Calculated properties

Within HSE03, a two-dimensional structure of MoSe2 (-2.4% uniaxial strain in its plane, at right angles to a shortest lattice vector) is found to have a theoretical smallest direct gap of 2.012 eV. A sheet of HfTe2 (+3% biaxial strain in its plane) was studied in PET-OMat-S (machine-learned potential), where its lowest optical phonon at the zone centre (negative if imaginary) equals 50.43 cm⁻¹. R-Nb2O5 in C2/m was studied in PBEsol, where its mean electron mass equals 0.59 m_e. In the lab, Nb2O5 (phase not stated) shows an electron mass of 3 m_e (density-of-states). Within r²SCAN, CoFe7N2 in P4/mmm is found to have a net moment of 2.07 μB/atom. Within PBEsol, NaTlZn2F6 in Pmm2 is found to have a lowest optical phonon at the zone centre (negative if imaginary) of 56.83 cm⁻¹, a mean electronic relative permittivity of 2.845 and a long-wavelength refractive index (mean over directions) of 1.687. Within PW91, CuInO2 in P3m1 is found to have a density of states within about 0.2 eV of the Fermi level of 0.442 states/eV per atom and a mean Fermi velocity of 1.887 10⁵ m/s. HgS in F-43m (on the lattice of HgSe) was studied in LDA, where its bulk modulus equals 34 GPa. As measured, unstrained HgS (phase not stated) has a bulk modulus of 68.6 GPa. PtFeCo3Ni3 in P4mm was studied in PBEsol, where its volume equals 11.2 Å³/atom. Within PBEsol, MgNiH2 in P4/mmm (+3% biaxial strain in the (001) plane, other dimensions held) is found to have a mean distance to the nearest neighbour of 1.831 Å, a shortest distance from Ni to its first shell of neighbours of 1.675 Å and a longest distance from Ni to its first shell of neighbours of 1.675 Å. RbLiPb2Cl6 in P4/mmm was studied in HSE06@PBE, where its theoretical smallest direct gap equals 2.233 eV. Within PBEsol, KBSi2O6 in P212121 is found to have a mean electron mass of 0.52 m_e. CdZnSeTe in R3m (-2.4% biaxial strain in the (10-10) plane) was studied in rSCAN, where its theoretical band gap equals 1.07 eV. ZrPt3Si3Ge in Pm (at 12 GPa) was studied in PBE, where its volume equals 15.2 Å³/atom. SrPbTi2O6 in I4mm was studied in MACE-MPA-0 (machine-learned potential), where its volume equals 12.7 Å³/atom. InGaAl2Se6 in P-3m1 was studied in PBEsol, where its energy of formation equals -0.53 eV/atom. Zn2SeTe in P2/m (on the lattice of Mn2SeTe) was studied in WC (remark: doubtful), where its density of states within about 0.4 eV of the Fermi level equals 0.362 states/eV per atom. InAlAsSb in Pmm2 was studied in PW91 (remark: doubtful: it includes the strain energy of another functional's geometry), where its energy of formation equals -0.25 eV/atom. Within HSE06@PBE, rhombohedral YOF in R-3m (started as R-3m) is found to have a theoretical smallest direct gap of 6.786 eV. In experiments on YOF (R-3m), the band gap is 7.2 eV (powder). stannite Ag2ZnSnTe4 (-4.5% uniaxial strain along [001], other dimensions held) was studied in PBEsol, where its mean distance to the nearest neighbour equals 2.647 Å, its shortest distance from Ag to its first shell of neighbours equals 2.671 Å and its longest distance from Ag to its first shell of neighbours equals 2.671 Å. Within PBEsol, ScBiTi2O6 in R3 is found to have a density of states within about 0.2 eV of the Fermi level of 0.533 states/eV per atom. Within optB88-vdW, SnSTe in P63mc is found to have a theoretical band gap of 0.00 eV. Within optB88-vdW, Nb4S3Se4Te in P3m1 is found to have a density of states within about 0.4 eV of the Fermi level of 0.780 states/eV per atom. ZrNi2 in Fd-3m was studied in PW91, where its density of states within about 0.2 eV of the Fermi level equals 1.047 states/eV per atom. Within PET-OMAD-S (machine-learned potential), LuScInN3 in Imm2 (remark: without LO-TO splitting) is found to have a top optical phonon of 519 cm-1.